LuLaO2F2 (space group P2/c) was studied in PBEsol, where its atomic volume equals 14.8 Å³/atom.
Be4Mn2As2Te3 (space group I-4m2) was studied in r²SCAN+rVV10, where its atomic volume equals 20.2 Å³/atom.
Within PBEsol, MgNiSi2 (space group Cmcm) is found to have an atomic volume of 13.8 Å³/atom.
AlKSi (space group P6_3/mmc) was studied in LAK, where its atomic volume equals 28.2 Å³/atom.
Within PBE, CrLaSrO4 (space group I4mm) is found to have an atomic volume of 13.4 Å³/atom.
Within r2SCAN, Bi5Mn2Ba2K (space group Cmcm) is found to have an atomic volume of 34.2 Å³/atom.
Within r²SCAN+U, ScMnNa2O3F (space group P6_3mc) is found to have an atomic volume of 12.1 Å³/atom.
Experimentally, V2O5 (C2/m) has a volume of 12.42 Å³/atom (diffraction). Within r²SCAN+U, V2O5 (space group C2/m) is found to have an atomic volume of 12.8 Å³/atom.
BiRbO2 (space group C2/c) was studied in HSE06, where its atomic volume equals 22.1 Å³/atom.
KTiCl3 (space group Pnma) was studied in r2SCAN, where its atomic volume equals 25.8 Å³/atom.
CaIr4Zn2Ge2 (space group Immm) was studied in r2SCAN, where its atomic volume equals 16.2 Å³/atom.
Within r2SCAN, Pt3Zr5 (space group P6_3/mcm) is found to have an atomic volume of 19.9 Å³/atom.
double perovskite NbAlCa2O6 was studied in PBE, where its atomic volume equals 11.3 Å³/atom.
Measurements on AgSbTe2 (P4/mmm) find a volume of 27.91 Å³/atom (293 K, diffraction). D4 AgSbTe2 was studied in r²SCAN+rVV10, where its atomic volume equals 27.8 Å³/atom.
Within r2SCAN, Mn2Sr3As2F4 (space group R-3m) is found to have an atomic volume of 19.4 Å³/atom.
MgYCsTe3 (space group Cmcm) was studied in r2SCAN, where its atomic volume equals 38.4 Å³/atom.
Ti3Li4O8 (space group P2) was studied in r2SCAN, where its atomic volume equals 9.3 Å³/atom.
Within r2SCAN, YLaSb (space group I4/mmm) (no spin) is found to have an atomic volume of 31.4 Å³/atom.
Within PBEsol, FeB-type PtY is found to have an atomic volume of 21.4 Å³/atom.
Measurements on CaAuP (P63/mmc) find a volume of 20.47 Å³/atom (diffraction). CaAuP (space group F-43m) was studied in r2SCAN, where its atomic volume equals 22.0 Å³/atom.
Within r2SCAN, ZnNi6Mo (space group Pmm2) is found to have an atomic volume of 11.3 Å³/atom.
TiNiBi2O6 (space group Pc) was studied in r²SCAN+U, where its atomic volume equals 12.5 Å³/atom.
Within r²SCAN+rVV10, ordered Na0.25Li0.75MnF5 (space group I4_1/a) is found to have an atomic volume of 11.7 Å³/atom.
Within r²SCAN+U, MnSiO4 (space group C2/m) is found to have an atomic volume of 10.3 Å³/atom.
VAlO4 (space group F-43m) (no spin) was studied in r²SCAN+U, where its atomic volume equals 20.9 Å³/atom.
Sb2O5 (space group C2/c) was studied in r2SCAN, where its atomic volume equals 14.7 Å³/atom.
CdHgHo (space group Immm) was studied in r2SCAN, where its atomic volume equals 23.5 Å³/atom.
Within HSE06, RbAuI2 (space group P2/m) is found to have an atomic volume of 51.5 Å³/atom.
NiEr2Ge6 (space group Amm2) was studied in r2SCAN, where its atomic volume equals 18.7 Å³/atom.
Within r²SCAN+rVV10, BaHAt (space group Pnma) is found to have an atomic volume of 32.0 Å³/atom.
Tl4TbTe5 (space group R-3m) was studied in r2SCAN, where its atomic volume equals 34.1 Å³/atom.
Within r2SCAN, MnTlCl4 (space group P-1) is found to have an atomic volume of 26.9 Å³/atom.